{"compound": "titanium sulfide TiS₂", "space_group": "P3̄m1", "system": "+1% biaxial strain in the (0001) plane", "method": "GFN1-xTB (tight binding)", "remark": "doubtful: it relaxed to a cell whose proportions differ from the given one's by over 8%; without LO-TO splitting", "ω_max(Γ) [1/cm]": 309}
{"compound": "iridium platinum oxide IrPtO₄", "space_group": "Cmmm", "method": "PBEsol", "V/N [Å^3/atom]": 10.8}
{"compound": "rubidium calcium hydride Rb₂CaH₄", "space_group": "I4/mmm", "method": "HSE06@PBE", "calculated direct gap E_g,dir [eV]": 4.465}
{"compound": "CaMgTe₂Se₈", "space_group": "I4̄", "system": "at 4 GPa", "method": "PBEsol", "lattice parameter a [Å]": 6.197, "c-axis lattice parameter [Å]": 15.02, "crystal density [g cm⁻³]": 5.478, "mean NN distance [Å]": 2.659, "shortest Se–neighbor distance in the first coordination shell [Å]": 2.633, "maximum first-shell bond length around selenium [Å]": 3.299}
{"compound": "Ga₂PAs", "space_group": "P3m1", "system": "+2.4% biaxial strain in the (0001) plane", "method": "PBEsol", "lattice parameter a [Å]": 4.003, "c-axis lattice parameter [Å]": 6.391, "crystal density [g cm⁻³]": 4.594, "mean NN distance [Å]": 2.405, "shortest Ga–neighbor distance in the first coordination shell [Å]": 2.370, "maximum first-shell bond length around gallium [Å]": 2.461}
{"compound": "Nb₆CN₂", "space_group": "P3̄1c", "method": "LDA", "D(E) averaged from about 0.4 eV below to about 0.4 eV above E_F [states/eV per atom]": 0.369}
{"compound": "GeSe", "system": "isolated sheet, -1% biaxial strain in its plane", "method": "LDA", "remark": "doubtful", "E_vac − E_VBM [eV]": 5.74}
{"compound": "zirconium titanium silicide Zr₃Ti₅Si₈", "space_group": "Pmm2", "system": "at 2 GPa", "method": "PET-OMat-S (machine-learned potential)", "V/N [Å^3/atom]": 15.9}
{"compound": "tin bismuth telluride SnBi₂Te₄", "space_group": "I4̄m2", "lab value": "SnBi2Te4 (R-3m): formation enthalpy = -170.5 kJ/mol (298 K, EMF)", "method": "PBEsol", "remark": "doubtful: it includes the strain energy of another functional's geometry", "formation energy per atom [eV atom⁻¹]": -0.11}
{"compound": "SnSi₃O₈", "space_group": "P3", "method": "LDA", "average electron effective mass [mₑ]": 0.73}
{"compound": "cobalt zinc oxide CoZnO₂", "space_group": "P3m1", "method": "PBEsol", "lattice parameter a [Å]": 3.187, "c-axis lattice parameter [Å]": 15.68, "crystal density [g cm⁻³]": 5.646, "mean NN distance [Å]": 1.948, "shortest Co–neighbor distance in the first coordination shell [Å]": 1.926, "maximum first-shell bond length around cobalt [Å]": 1.965}
{"compound": "Mo4SSe3Te4", "space_group": "P3m1", "method": "PET-OMat-S+D3(BJ) (machine-learned potential)", "V/N [Å^3/atom]": 21.6}
{"compound": "C14 TiZn₂", "space_group": "P6₃/mmc", "lab value": "volume = 15.19 Å³/atom (diffraction)", "method": "PBEsol", "V/N [Å^3/atom]": 14.3}
{"compound": "PbSi3C4", "space_group": "P3m1", "method": "PBEsol", "c13 [GPa]": 61.89, "c33 [GPa]": 443.4, "c44 [GPa]": 103.8}
{"compound": "zirconium titanium silicide ZrTiSi₄", "space_group": "Amm2", "method": "SCAN", "D(E) averaged from about 0.2 eV below to about 0.2 eV above E_F [states/eV per atom]": 0.207}
{"compound": "chromium phosphide Cr₃P", "space_group": "I4̄2m", "system": "-3% biaxial strain in the (110) plane", "method": "PBE", "remark": "doubtful", "elastic strain energy [meV per atom]": 33.05}
{"compound": "SiO₂", "space_group": "P6₃22", "system": "+2.4% biaxial strain in the (0001) plane, other dimensions held", "method": "SevenNet-0+D3(BJ) (machine-learned potential)", "elastic strain energy [meV per atom]": 3.686, "mean in-plane stress (negative in compression) [GPa]": 1.452}
{"compound": "niobium nickel silicide Nb₇NiSi₈", "space_group": "Pm", "method": "MACE-MPA-0 (machine-learned potential)", "incompressibility [GPa]": 176}
{"compound": "cesium copper chloride CsCuCl₃", "space_group": "P6₃/mmc", "lab value": "CsCuCl3 (P6122): volume = 26.94 Å³/atom (diffraction)", "method": "CHGNet 0.3.0 (machine-learned potential)", "V/N [Å^3/atom]": 27.9}
{"compound": "scandium aluminum nitride Sc₂AlN₃", "space_group": "Immm", "method": "LDA", "calculated direct gap E_g,dir [eV]": 1.533}
{"compound": "fluorite-type ScH₂", "lab value": "volume = 9.12 Å³/atom (diffraction)", "method": "PET-OMAD-S (machine-learned potential)", "V/N [Å^3/atom]": 8.8}
{"compound": "zirconium titanium silicide ZrTiSi₂", "space_group": "Pmmm", "method": "PET-OMat-S (machine-learned potential)", "min. optical phonon freq. at Γ (imag. as negative) [1/cm]": -79.14}
{"compound": "MgTe", "space_group": "Fm-3m", "lab value": "MgTe (phase not stated): band gap = 3.49 eV", "method": "PBE0@PBE", "calculated bandgap energy [eV]": 1.68}
{"compound": "indium gallium aluminum arsenide InGaAlAs₃", "space_group": "Imm2", "method": "PBEsol", "average electron effective mass [mₑ]": 0.04}
{"compound": "InGa3Se3S", "space_group": "P3m1", "method": "r2SCAN+rVV10", "harmonic mean of the directional hole effective masses [mₑ]": 0.317, "Hill-averaged shear modulus G_H [GPa]": 19.25, "E_VRH [GPa]": 47.97, "c11 [GPa]": 96.49, "c12 [GPa]": 27.99}
{"compound": "alpha-GaPO₄", "space_group": "P3₁21", "system": "+3.6% biaxial strain in the (0001) plane", "lab value": "unstrained GaPO4 (P3121): band gap = 7.1 eV", "method": "HSE06@PBE", "calculated direct gap E_g,dir [eV]": 6.802}
{"compound": "NdLaCo₁₀ intermetallic", "space_group": "Pmmm", "method": "PBE", "V/N [Å^3/atom]": 14.3}
{"compound": "hafnium niobium aluminum carbide HfNbAlC", "space_group": "P6̄m2", "method": "PBEsol", "D(E) averaged from about 0.4 eV below to about 0.4 eV above E_F [states/eV per atom]": 0.367}
{"compound": "Al₂Rh intermetallic", "space_group": "P4/mmm", "method": "WC", "formation energy per atom [eV atom⁻¹]": -0.69}
{"compound": "TlGaBi₂ intermetallic", "space_group": "P4/mmm", "system": "+1.6% uniaxial strain along [100]", "method": "PBEsol", "V/N [Å^3/atom]": 27.7}
{"compound": "ZnCu intermetallic", "space_group": "P4mm", "system": "on the lattice of MgCu", "method": "PBEsol", "mean NN distance [Å]": 2.613, "average first-shell bond length around the Zn site [Å]": 2.859}
{"compound": "La₄ZrSi₂O₁₂", "space_group": "R3̄", "system": "-0.8% biaxial strain in the (0001) plane", "method": "HSE06@PBE", "calculated bandgap energy [eV]": 6.23}